DFT results

Within MACE-MPA-0 (machine-learned potential), AlB2N2P (Imm2) is found to have a compression modulus of 160 GPa. Within DFT-PBE, Va_Hf^{0} in ordered Hf0.5Zr0.5O2 (P-4m2) (24-atom simulation cell) is found to have a total magnetic moment per cell of 4.001 μ_B and a largest local magnetic moment (spin contribution) of 0.577 μ_B. Within PBEsol+D3, wurtzite MgTe is found to have a calculated lowest direct band-gap energy E_dir of 2.365 eV. In experiments on it, the band gap is 3.49 eV (β, wurtzite, direct). Within DFT-r2SCAN, Ni_Si (site 1 of 2) in ordered Ba0.5Sr0.5Si2 (P-3m1) (substitution level 1/16) is found to have an energy of substitution of -0.81 eV. ordered Mg0.25Cd0.75O (Pm-3m) was studied in PET-MAD-S 1.6 (machine-learned potential), where its compression modulus equals 148 GPa. Within PBE+D3, AlGaO3 (R3m) is found to have a calculated E_gap of 1.92 eV. Measurements on AlGaO3 (alloy, R-3c) find a band gap of 6.45 eV (film, XPS energy-loss onset). Zn_Ga (next to 4 As) in Ga3As2Sb (I-4m2) (substitution level 1/15) was studied in SevenNet-l3i5 (machine-learned potential), where its energy of substitution equals 0.12 eV. Va_In^{0} (next to 1 As and 3 Sb) in CuPt-ordered InAs0.5Sb0.5 (28-atom simulation cell) was studied in DFT-PBEsol, where its avg. 1NN radial relaxation around the defect (+ outward, − inward) equals -0.564 Å and its largest displacement of a host atom equals 0.620 Å. YSc5N6 (C2/m) was studied in DFT-PBE (remark: without LO-TO splitting), where its ω_max(Γ) equals 623 1/cm. PtCo2Fe(110) surface (Pmmm) (8.4 Å thick) was studied in DFT-r2SCAN, where its mean density of states in a window of roughly ±0.2 eV centred on EF equals 0.806 states/eV per atom, its spin polarization near the Fermi level equals -65.01 % and its largest local magnetic moment (spin contribution) equals 3.119 μ_B. The (0001) surface of MnCo2 (P-3m1) (6.0 Å film) was studied in DFT (LDA) (remark: doubtful), where its work function Φ equals 5.22 eV. LuLaO3(11-20) surface (P3m1) (5.6 Å thick) was studied in DFT-PBE, where its ionization potential (IP) equals 4.13 eV. Va_Te^{0} (next to 4 Zn) in ordered Cd0.2Hg0.4Zn0.4Te (Imm2) (30-atom simulation cell) was studied in HSE06@PBE, where its calculated max. energy gap near EF equals 1.267 eV and its calculated HOMO-LUMO gap equals 1.267 eV. Within DFT-PBEsol, CuAl(110) surface (P4/mmm) (10.0 Å thick) is found to have a surface energy γ of 1.20 J/m². Within optB88-vdW, a (001) film of GeO2 (~9 Å thick, outermost O replaced by S) is found to have a mean density of states in a window of roughly ±0.2 eV centred on EF of 0.081 states/eV per atom. Y_Zr (site 2 of 2) in ordered Hf0.25Zr0.75O2 (P-4m2) (substitution level 1/12) was studied in DFT-PBE, where its a-axis length equals 3.632 Å, its unit cell dimension c equals 10.54 Å, its average bond length at the dopant site (4 nearest neighbors) equals 2.256 Å and its relative change in volume per atom equals 0.988 %. Va_Si^{0} in ordered Ge0.5Si0.5O2 (C2) (36-atom simulation cell) was studied in DFT-r2SCAN, where its total magnetic moment per cell equals 2 μ_B and its largest local magnetic moment (spin contribution) equals 0.669 μ_B. Within DFT-PBE, a neutral O vacancy (site 1 of 2) in KTaO3 (P4/mmm) (under -1% of biaxial strain in the (001) plane, 30-atom cell) is found to have an avg. 1NN radial relaxation around the defect (+ outward, − inward) of 0.048 Å and a largest displacement of a host atom of 0.093 Å. A sheet of B2PN was studied in GFN1-xTB (tight binding) (remark: doubtful: the cell and its end members may not have kept one structure), where its mixing enthalpy ΔH_mix with respect to BN and BP in the same 2D structure equals 374.6 meV/atom. Within DFT-PBEsol, a (001) film of Cu (~7 Å thick, outermost Cu replaced by Sn) is found to have a mean density of states in a window of roughly ±0.2 eV centred on EF of 0.285 states/eV per atom. ordered Sn0.2Si0.8 (C2) was studied in GFN1-xTB (tight binding), where its V/N equals 23.5 Å3/atom. A sheet of Ga4Al2Se5S was studied in PBE0@PBE (remark: doubtful), where its electron affinity (EA) equals 3.14 eV. Within DFT-PBE, AlGaNP(11-20) surface (R3m) (7.0 Å thick) is found to have an ionization potential (IP) of 4.79 eV. Within rigid-ion Morse (force field), ordered Mg0.5Zn0.5O(001) surface (I41/amd) (6.4 Å thick) is found to have a surface energy γ of 1.06 J/m². Within DFT-PBEsol, AlAgCs2Cl6 (Fm-3m) is found to have a calculated max. energy gap near EF of 2.047 eV and a calculated HOMO-LUMO gap of 2.047 eV. Within DFT-PBEsol, substitutional vanadium on the Hf site in Au2Hf (I4/mmm) (substitution level 1/9) is found to have an a-axis length of 3.502 Å, a unit cell dimension c of 8.629 Å, an average bond length at the dopant site (10 nearest neighbors) of 2.857 Å and a relative change in volume per atom of -1.225 %. Within MACE-MPA-0 (machine-learned potential), CoMoSi (Pnma) is found to have a ΔEf of -0.51 eV/atom. Within DFT-PBE, Li5Bi (R32) is found to have a V/N of 19.8 Å3/atom. In4CuAg(100) surface (I422) (6.8 Å thick) was studied in DFT-PBEsol, where its work function Φ equals 4.20 eV. Al3Cu (C2/m) was studied in DFT-PBE, where its calculated E_gap equals 0.00 eV. SnZrS4 (P2/m) was studied in PBE+D3(BJ), where its ΔEf equals -1.05 eV/atom. Within DFT-PBEsol, TiAg2BaSe4(010) surface (I222) (11.2 Å thick) is found to have an ionization potential (IP) of 5.47 eV.